First-principles data

| crystal | space group | case | functional | remark | result | expt. |
|---|---|---|---|---|---|---|
| InAlP<sub>2</sub> | P3m1, #156 | (11-20) surface plane, film thickness 14.0 Å | HSE06@PBE | - | computed VBM–CBM gap 1.97 eV | In0.5Al0.5P (zincblende random alloy, F-43m): smallest direct gap 2.6 eV (film, low-temperature optical absorption) |
| delta-hafnium(III) nitride | - | Sc<sub>Hf</sub> defect, 1 out of 16 | PBE | - | density of states within about 0.4 eV of the Fermi energy 0.300 states/eV per atom | - |
| CoAg | R-3m, #166 | (10-10) surface plane, film thickness 3.9 Å | r2SCAN | - | computed VBM–CBM gap 0.00 eV | - |
| AgCrTiS<sub>4</sub> | Imma, #74 | - | PBEsol | - | atomic volume 18.4 Å^3/atom | - |
| CrB4 | Immm | (110) surface, 9.6 Å film | PBE | doubtful | density of states within about 0.2 eV of the Fermi energy 0.324 states/eV per atom | - |
| Ga<sub>4</sub>Se<sub>3</sub>S | Cm, #8 | - | r2SCAN+D3(BJ) | - | atomic volume 23.8 Å^3/atom | - |
| zinc-blende gallium mononitride | - | - | PBE | - | G<sub>VRH</sub> 102.4 GPa; Young's modulus (Voigt–Reuss–Hill average) 256.3 GPa; elastic stiffness c11 253.1 GPa; elastic stiffness c12 131.2 GPa; elastic stiffness c44 145.0 GPa; Poisson's ratio (Hill) 0.251 | C11 285 GPa (4.7 K, picosecond acoustics); GaN (F-43m): Young's modulus 293 GPa (film, Berkovich nanoindentation), C12 149 GPa (film, 515 nm, 295 K, surface Brillouin scattering), C44 157.7 GPa (film, 515 nm, 295 K, surface Brillouin scattering); GaN (P63mc): shear modulus 118 GPa, Poisson's ratio 0.183 (298 K) |
| CsBrF4 | Immm | neutral Cs vacancy, 24-atom cell | PBE | - | net magnetic moment of the simulation cell (spin only) 0.998 μB; maximum spin magnetic moment on a single atom 0.120 μB | - |
| ZrNb<sub>3</sub>N<sub>4</sub> | Pm-3m, #221 | - | SevenNet-0 (machine-learned potential) | - | E<sub>f</sub> -1.11 eV/atom | - |
| Si<sub>4</sub>Ge<sub>3</sub>C | P-43m, #215 | - | PW91 | - | density of states within about 0.4 eV of the Fermi energy 0.081 states/eV per atom | - |
| VCo<sub>3</sub> | I4/mmm, #139 | - | PBEsol | - | magnetic moment 0.50 μB per atom | - |
| Mo<sub>3</sub>CrN<sub>4</sub> | P-6m2, #187 | Mn<sub>Cr</sub> defect, 1 out of 4 | r2SCAN | - | density of states within about 0.4 eV of the Fermi energy 0.410 states/eV per atom; spin polarization near E<sub>F</sub> 13.01 %; maximum spin magnetic moment on a single atom 3.342 μB | - |
| Hf<sub>3</sub>ZrS<sub>8</sub> | P-3m1, #164 | - | PBE+D3(BJ) | - | cell parameter a 7.216 Å; c-axis length 5.745 Å; density 5.661 g/cm3; mean nearest-neighbour distance 2.538 Å; average interlayer spacing 5.745 Å | - |
| NiPt | R-3m | (10-10) surface, 4.6 Å film | PBEsol | - | mean nearest-neighbour distance 2.469 Å; vertical distance between the film's topmost and bottommost nuclei 3.388 Å; shortest interatomic distance d<sub>min</sub> 2.433 Å | - |
| Sn<sub>3</sub>GeS<sub>7</sub>Se | P3m1, #156 | - | PBE+D3(BJ) | - | E<sub>f</sub> -0.46 eV/atom | - |
| BaSrMnSnO6 | P3m1 | - | r2SCAN | doubtful: it includes the strain energy of another functional's geometry | E<sub>mix</sub> (ref. Ba<sub>2</sub>MnSnO<sub>6</sub> and Sr<sub>2</sub>MnSnO<sub>6</sub>, both P-3m1) 6.542 meV/atom | - |